Computed values

Compound, Symmetry, Case, Theory, Remark, Result, measured
AlBN2, Pmc2_1, +3% axial strain along [100] at fixed cross-section, DFT (LDA), doubtful, hole mass (harmonic mean over directions) 1.075 m_e, -
kagome LuMn6Sn6, P6/mmm, spins ferromagnetic, DFT (PBE), -, net magnetic moment 0.99 μB/atom, -
ScInO3, R32, -, MACE-MPA-0 (machine-learned potential), -, bulk modulus 160 GPa, -
Pb2HfTiO6, R3m, (11-20) plane strained biaxially by +0.5%, DFT (PBEsol), -, lattice constant a 5.696 Å; lattice constant c 14.14 Å; density 9.279 g/cm³; mean distance to the nearest neighbour 2.059 Å; shortest distance from Hf to its first shell of neighbours 2.004 Å; longest distance from Hf to its first shell of neighbours 2.162 Å, -
Li2PbIn, P4/mmm, -, DFT (PBE), -, formation energy -0.28 eV/atom, -
wurtzite HgS, -, -3.6% axial strain in the [11-20] direction, BLYP, -, lowest optical phonon at the zone centre (negative if imaginary) 24.61 cm⁻¹, -
NiCu7, C2/m, (001) plane strained biaxially by +1.2%, GFN1-xTB (tight binding), -, volume 13.8 Å³/atom, -
Li2AuP, P63/mmc, +2.4% biaxial strain in the (0001) plane, DFT (PBEsol), -, lattice constant a 4.333 Å; lattice constant c 7.670 Å; density 6.439 g/cm³; mean distance to the nearest neighbour 2.520 Å; shortest distance from Au to its first shell of neighbours 2.502 Å; longest distance from Au to its first shell of neighbours 2.502 Å, -
A15 Cr3Si, -, -, DFT (PBEsol), -, lowest optical phonon at the zone centre (negative if imaginary) 218.2 cm⁻¹, -
Be3MgO4, I-42m, -0.5% biaxial strain in the (100) plane, PBE+D3(BJ), -, volume 7.9 Å³/atom, -
wurtzite GaP, P63mc, -, PET-OMat-S+D3(BJ) (machine-learned potential), without LO-TO splitting, highest zone-center phonon frequency 363 cm-1, "GaP (F-43m): highest zone-centre phonon 366 cm⁻¹ (300 K, infrared reflectivity)"
LuIn3, Pm-3m, "biaxially strained by -3.6% in the (001) plane, cell otherwise fixed", DFT (PBEsol), -, mean distance to the nearest neighbour 3.075 Å; shortest distance from Lu to its first shell of neighbours 3.075 Å; longest distance from Lu to its first shell of neighbours 3.132 Å, -
CsFeRhF6, Imma, -, PBE+U, -, net magnetic moment 0.44 μB/atom, -
Al3Ga2PAs4, R3m, -, DFT (PBEsol), -, formation energy -0.41 eV/atom, -
1T-TiSe2, -, (0001) plane strained biaxially by -0.8%, rev-vdW-DF2, -, volume 21.2 Å³/atom, unstrained TiSe2 (P-3m1): volume 21.60 Å³/atom (diffraction)
ZrTaNb4N6, C2/m, at 5 GPa, r²SCAN+rVV10, -, density of states within about 0.4 eV of the Fermi level 0.288 states/eV per atom, -
Hf2VNiSi4, Pm, -, PET-OMat-S (machine-learned potential), -, volume 15.7 Å³/atom, -
Ga6As2PSb3, P31m, -, PBE+D3, -, density of states within about 0.4 eV of the Fermi level 0.062 states/eV per atom, -
cubic antiperovskite MgCNi3, -, -0.8% axial strain in the [001] direction, DFT (PBE), -, density 6.354 g/cm³; mean distance to the nearest neighbour 2.062 Å; shortest distance from Ni to its first shell of neighbours 1.895 Å; longest distance from Ni to its first shell of neighbours 1.914 Å; mean transverse strain 0.200 %, -
InAl2P2As, Imm2, -, PET-OMAD-S (machine-learned potential), -, volume 22.8 Å³/atom, -
Sc2InAlN4, P4/mmm, -1% axial strain in the [001] direction, PET-OMAD-S (machine-learned potential), -, volume 10.9 Å³/atom, -
Ba3ZrHf2O9, P-3m1, -, MACE-MPA-0 (machine-learned potential), -, shear modulus (Hill average) 92.86 GPa; Young's modulus (Hill average) 232.4 GPa; elastic constant C11 276.5 GPa; elastic constant C12 92.36 GPa; elastic constant C13 99.03 GPa; elastic constant C33 269.6 GPa, -
SrAu2S4, I41/a, -, DFT (LDA), -, density 6.791 g/cm³; mean distance to the nearest neighbour 2.425 Å; lattice constant a 7.077 Å; lattice constant c 11.91 Å; mean distance from the S site to its 2 nearest neighbours 2.339 Å, -
YInN2, R-3m, pressurized to 1.5 GPa, GW (G₀W₀@PBE), -, calculated band gap 2.41 eV, -
TiTaN2, P-3m1, -, DFT (PBE), -, lowest optical phonon at the zone centre (negative if imaginary) 186.5 cm⁻¹, -
InS, P6_3/mmc, -, DFT (LDA), -, bulk modulus 37 GPa, -
FeCoAgPb, F-43m, -, PET-OMat-S (machine-learned potential), -, lowest optical phonon at the zone centre (negative if imaginary) 74.54 cm⁻¹, -
ordered Si0.5Ge0.25Sn0.25, P3m1, -0.75% axial strain in the [1-100] direction, GFN1-xTB (tight binding), -, lowest optical phonon at the zone centre (negative if imaginary) 49.45 cm⁻¹, -
NbSiC2, R3m, -, DFT (PBEsol), -, "resistivity times mean free path, ρλ (in the basal plane) 14.91 10⁻¹⁶ Ω m²; resistivity times mean free path, ρλ (along c) 12.18 10⁻¹⁶ Ω m²", -
zinc-blende Si0.5Ge0.5, -, pressurized to 4 GPa, PET-OMat-S (machine-learned potential), -, volume 20.9 Å³/atom, -
TiNbAl6, C2/m, "biaxially strained by +2% in the (100) plane, cell otherwise fixed", DFT (LDA), -, "density of states within about 0.2 eV of the Fermi level 0.352 states/eV per atom; energy relative to the unstrained cell 11.89 meV/atom; mean in-plane stress, positive in tension 6.074 GPa", -
AgBiI4, Imma, sheared by +3% between the [100] and [001] axes, DFT (PBE), doubtful, mean electron effective mass 0.41 m_e, -